DFT results

Compound; Symmetry; System; Method; Remark; Result; expt.
LiNbO3; Pnma; -; PBE; doubtful: it includes the strain energy of another functional's geometry; E_f -2.51 eV per atom; LiNbO3 (hexagonal, R3c): formation enthalpy -1365.2 kJ/mol, or -2.8299 eV/atom (298 K)
NiFe; R-3m; -; PBE; -; total magnetic moment per atom 1.62 Bohr magnetons per atom; NiFe (alloy, Fm-3m): saturation moment per atom 1.64 μB (magnetic induction)
MnNi3; Pm-3m; (110) biaxial strain, ε = -0.8%; LDA; -; total magnetic moment per atom 0.96 Bohr magnetons per atom; unstrained MnNi3 (Cu3Au type (L1_2), Pm-3m): saturation moment per atom 1.02 μB
GeSi2O6; C2; -; LDA; -; V/N 11.8 Å^3/atom; -